Benchmark for YbCu5 (P6/mmm)

Volume: calculated: BEEF-vdW 15.68 Å³/atom | measured: 14.83 Å³/atom (diffraction)